According to LDA, hexagonal CoWAs₂ (#194) has a volume of 14.5 Å³/atom.

According to AM05, CuHfN2 (I41/amd) (remark: doubtful: it includes the strain energy of another functional's geometry) has an energy of formation of -0.73 eV/atom.

At the optB86b-vdW level, orthorhombic V₂TiMoS₈ (#25) shows a theoretical band gap of 0.00 eV.

According to EAM (force field), orthorhombic MoFe₃ (#59) (remark: doubtful: it relaxed to a cell whose proportions differ from the given one's by over 8%) has a lowest optical phonon at the zone centre (negative if imaginary) of -61.00 cm⁻¹.

At the r²SCAN level, tetragonal NiAgIn₄ (#123) shows a density of states within about 0.2 eV of the Fermi level of 0.344 states/eV per atom.

According to GGA-PBEsol, Hg3S2Te (P63mc) has an energy of formation of -0.12 eV/atom.

According to TM, monoclinic C₃H₉ClSn (#11) has a theoretical band gap of 4.76 eV.

According to r²SCAN+SOC, monoclinic Y₄SnSbS₂ (#10) (-1.6% biaxial strain parallel to (010)) has a density of states within about 0.2 eV of the Fermi level of 0.280 states/eV per atom.

At the GGA-PBEsol level, tetragonal AgCu₂Cl₄ (#111) (under 4 GPa) (remark: doubtful: the average over energy may be far from the value at the Fermi level itself, and can even change the other way) shows a density of states within about 0.2 eV of the Fermi level of 0.941 states/eV per atom.

According to EAM (force field), beta-Co (-3% [001] uniaxial strain, lateral dimensions fixed) has an energy relative to the unstrained cell of 8.801 meV/atom and a uniaxial stress, positive in tension of -8.276 GPa.

At the HSE level, orthorhombic ordered AlAs₀.₈Sb₀.₂ (#44) shows a lattice constant a of 4.081 Å, a lattice constant b of 20.43 Å, a lattice constant c of 5.768 Å, a density of 3.842 g/cm³, a mean distance to the nearest neighbour of 2.477 Å and a shortest distance from Al to its first shell of neighbours of 2.457 Å.

At the MS-PBEl level, orthorhombic Hf₂Zr₄RuSn₂ (#38) shows a theoretical band gap of 0.00 eV.

According to HSE, La3Ni2S6 (I4/mmm) (-2.4% biaxial strain in the (001) plane) has a volume of 21.2 Å³/atom.

At the r²SCAN level, CaPtN (P42/mmc) shows a volume of 16.9 Å³/atom.

At the r²SCAN level, cubic YW₄Cu₃O₁₂ (#204) (cell parameters taken from YCr₄Cu₃O₁₂) shows a mean distance to the nearest neighbour of 1.952 Å and a mean distance from the W site to its 6 nearest neighbours of 1.919 Å.

According to SevenNet-l3i5 (machine-learned potential), rutile GeO2 (P42/mnm) has a volume of 9.7 Å³/atom. Experimentally, it has a volume of 9.22 Å³/atom (diffraction).